Computed values

When ordered Mg₀.₂₅Zn₀.₇₅O (P3m1) (+3% (0001) biaxial strain) is calculated with DFT-PBE, the unit-cell parameter a is 3.391 Å, the cell length c is 20.38 Å, the mass density is 4.654 g/cm³, the mean nearest-neighbour (NN) spacing is 2.022 Å, the d_min(O–first shell) is 2.013 Å and the longest O–neighbour distance in the first coordination sphere is 2.035 Å.

We ran DFT-PBEsol on palladium diantimonide (C2/c) (-2.4% (001) biaxial strain) and found that its unit-cell parameter a is 7.085 Å, its length of lattice vector b is 6.607 Å, its cell length c is 6.857 Å, its mass density is 8.054 g/cm³, its mean nearest-neighbour (NN) spacing is 2.572 Å and its d_min(Pd–first shell) is 2.572 Å. As measured, unstrained PdSb2 (pyrite, Pa-3) has a density of 8.625 g/cm³ (298 K).

When Li2NbOsO6 (R-3) is calculated with DFT-PBEsol, the unit-cell parameter a is 5.135 Å, the cell length c is 13.61 Å, the mass density is 6.299 g/cm³ and the mean nearest-neighbour (NN) spacing is 1.957 Å.

We ran DFT-PBE on Co5AlSi2 (Pbam) and found that its unit-cell parameter a is 4.849 Å, its length of lattice vector b is 9.457 Å and its cell length c is 3.789 Å.

When HfZr2NbO8 (P-42m) (at 7.5 GPa) is calculated with DFT-PBEsol, the unit-cell parameter a is 5.008 Å, the cell length c is 5.005 Å, the mass density is 7.695 g/cm³, the mean nearest-neighbour (NN) spacing is 2.051 Å and the Nb-site bond length averaged over the 4 nearest neighbours is 1.978 Å.

We ran DFT-PBEsol on GeSi3 (Pmn21) (-1.5% biaxial strain in the (010) plane) and found that its unit-cell parameter a is 3.824 Å, its length of lattice vector b is 7.822 Å, its cell length c is 5.400 Å, its mass density is 3.226 g/cm³, its mean nearest-neighbour (NN) spacing is 2.345 Å and its d_min(Ge–first shell) is 2.365 Å.

When the strontium nickel arsenide SrNi₂As₂ (I4/mmm) is calculated with DFT-PBE, the unit-cell parameter a is 4.155 Å, the cell length c is 10.64 Å, the mass density is 6.416 g/cm³, the mean nearest-neighbour (NN) spacing is 2.561 Å, the d_min(Sr–first shell) is 3.302 Å and the longest Sr–neighbour distance in the first coordination sphere is 4.155 Å. As measured, it has a = 4.148, c = 10.231 Å (ThCr2Si2-type collapsed tetragonal, single crystal, 300 K, single-crystal XRD).

When In2GaS3 (Immm) (+0.75% biaxial strain in the (001) plane) is calculated with DFT-PBE, the unit-cell parameter a is 3.922 Å, the length of lattice vector b is 5.763 Å, the cell length c is 11.73 Å, the mass density is 4.956 g/cm³, the mean nearest-neighbour (NN) spacing is 2.740 Å and the d_min(S–first shell) is 2.711 Å.

When the chromium iron oxide CrFeO₃ (R3c) (+1% (0001) biaxial strain) is calculated with DFT-PBE, the unit-cell parameter a is 5.067 Å, the cell length c is 13.48 Å, the mass density is 5.179 g/cm³, the mean nearest-neighbour (NN) spacing is 1.958 Å, the d_min(Fe–first shell) is 1.957 Å and the longest Fe–neighbour distance in the first coordination sphere is 2.161 Å. When unstrained CrFeO3 (R-3c) is measured, the density is 5 g/cm³.

We ran DFT-PBE on the lithium antimonide Li₅Sb (R32) (-0.8% (0001) biaxial strain) and found that its unit-cell parameter a is 5.075 Å, its cell length c is 14.63 Å, its mass density is 2.388 g/cm³, its mean nearest-neighbour (NN) spacing is 2.874 Å, its d_min(Li–first shell) is 2.858 Å and its longest Li–neighbour distance in the first coordination sphere is 3.104 Å.

We ran DFT (r2SCAN) on ordered Sn₀.₂₅Ge₀.₇₅S (C2/m) (-1% (001) biaxial strain) and found that its unit-cell parameter a is 12.74 Å, its length of lattice vector b is 3.845 Å, its cell length c is 6.934 Å, its mass density is 4.625 g/cm³, its mean nearest-neighbour (NN) spacing is 2.589 Å and its d_min(Ge–first shell) is 2.492 Å.

When Pb1 S1 Se1 Sn1 (Amm2) (under 2 GPa pressure) is calculated with DFT (r2SCAN), the unit-cell parameter a is 4.221 Å, the length of lattice vector b is 4.172 Å, the cell length c is 11.64 Å, the mass density is 7.080 g/cm³, the mean nearest-neighbour (NN) spacing is 2.693 Å and the d_min(Pb–first shell) is 2.746 Å.

When C1 N1 Nb2 (Imm2) (+1.5% (001) biaxial strain) is calculated with DFT-PBE, the unit-cell parameter a is 3.052 Å, the length of lattice vector b is 5.821 Å, the cell length c is 5.165 Å, the mass density is 7.668 g/cm³, the mean nearest-neighbour (NN) spacing is 2.242 Å and the d_min(C–first shell) is 2.263 Å.

We ran r2SCAN+D3(BJ) on ordered In₀.₅Ga₀.₅S₀.₁₂₅Se₀.₈₇₅ (Pm) (uniaxially strained by -2.4% along [010]) and found that its unit-cell parameter a is 6.720 Å, its length of lattice vector b is 3.767 Å, its cell length c is 16.61 Å, its mass density is 5.227 g/cm³, its mean nearest-neighbour (NN) spacing is 2.521 Å and its d_min(In–first shell) is 2.597 Å.

When scandium tantalate (Cmmm) (-3% (100) biaxial strain) is calculated with DFT-PBEsol, the unit-cell parameter a is 6.734 Å, the length of lattice vector b is 6.646 Å, the cell length c is 3.019 Å, the mass density is 7.126 g/cm³, the mean nearest-neighbour (NN) spacing is 1.980 Å and the d_min(Ta–first shell) is 1.959 Å.

When La2FeAlO6 (P4/mmm) (at 1.5 GPa) is calculated with DFT-PBE, the unit-cell parameter a is 3.812 Å, the cell length c is 7.692 Å, the mass density is 6.784 g/cm³, the mean nearest-neighbour (NN) spacing is 2.058 Å, the d_min(La–first shell) is 2.696 Å and the longest La–neighbour distance in the first coordination sphere is 2.709 Å.